Computed values

Compound & Space group & Method & Remark & Result & experimental value \\
\hline
monoclinic CrICl₂ & C2/m, #12 & r2SCAN+U+rVV10 & - & formation energy -1.1 eV per atom & CrICl2 (phase not stated): formation enthalpy = -100 kcal/mol (298 K) \\
BaAl3Si & I4mm & DFT (r2SCAN) & - & mean energy of a set of vacancies 0.82 eV & - \\
InMo6Se4S4 & P1 & r2SCAN+rVV10 & - & shear modulus 26 GPa; Young's modulus 70 GPa & - \\
Zn8HfSn15O40 & Cm & r2SCANh & - & formation energy -1.8 eV per atom & - \\
tetragonal Nb₄NiSi & P4/mcc, #124 & r2SCAN+rVV10 & - & formation energy -0.4 eV per atom & - \\
monoclinic Bi₇Cu₁₆CrO₃₂ & C2, #5 & r2SCAN+U & - & magnetic moment 0.0 μB per atom & - \\
orthorhombic Mg₂Pd₄CdTl(041) surface & Pbam, #55 & DFT (r2SCAN) & - & adsorption energy of whole H2 in r2SCAN -0.20 eV & - \\
orthorhombic ZnBe₂S₃ & Cmc2₁, #36 & r2SCAN+rVV10 & - & magnetic moment 0.0 μB per atom & - \\
YB6 & Pm-3m & derived from r2SCAN, and from the RPA on the lowest face (on RPBE's orbitals, with r2SCAN's relaxation) & - & ratio of shear modulus times atomic spacing to surface energy by the RPA 11.8 & - \\
rhombohedral Cs₂Ag₃Bi₂ & R3̄m, #166 & DFT (r2SCAN) & the magnetic order is undecided & magnetic moment 0.1 μB per atom & - \\
orthorhombic Hf₄BeN₂(012) surface & Cmcm, #63 & DFT (r2SCAN) & - & surface energy 2.3 J/m² & - \\
orthorhombic ErPd₂Ge & Pnma, #62 & DFT (r2SCAN) & - & formation energy -1.0 eV per atom & - \\
monoclinic LiNiBO₃ & C2/c, #15 & r2SCAN+U & - & density 3.70 g/cm³; energy above competing phases 57 meV/atom & - \\
SrPd2Pt3 & P6/mmm & DFT (PBEsol) & - & shear modulus 76 GPa; Young's modulus 199 GPa & - \\
monoclinic In₂₄WAs₇Te₂₄ & Cm, #8 & r2SCAN+rVV10 & the magnetic order is undecided & magnetic moment 0.0 μB per atom & - \\
Sc4S5 & I4/m & DFT (r2SCAN) & - & volume 19 Å³ per atom & - \\
tetragonal TiMoN₂ & P4/mmm, #123 & DFT (r2SCAN) & - & shear modulus 138 GPa; Young's modulus 358 GPa & - \\
CdGa4Sb4Te & R3m & HSE06+D3 & - & magnetic moment 0.0 μB per atom & - \\
hexagonal NbP & P6̄m2, #187 & DFT (r2SCAN) & - & calculated band gap 0.0 eV & NbP (I41md): band gap = 0 eV (a metal, no gap) \\
hexagonal Zr₅Sn₃O(112̄2) surface & P6₃/mcm, #193 & DFT (PBEsol) & - & surface energy 1.5 J/m² & - \\
hexagonal Bi₂Sn₃O₉ & P6₃/m, #176 & hybrid DFT (HSE06) & - & magnetic moment 0.0 μB per atom & - \\
orthorhombic LuWN₂ & Pnma, #62 & DFT (r2SCAN) & - & density 13.95 g/cm³; energy above competing phases -11 meV/atom; cohesive energy 6.73 eV/atom; states at Fermi level 0.05 per eV per atom & - \\
tetragonal CaCu₂O₄ & I4₁/a, #88 & hybrid DFT (HSE06) & - & calculated least direct gap 2.33 eV; density 5.01 g/cm³; energy above competing phases 29 meV/atom & - \\
LuNbSi & P4/nmm & DFT (r2SCAN) & - & bulk modulus 116 GPa & - \\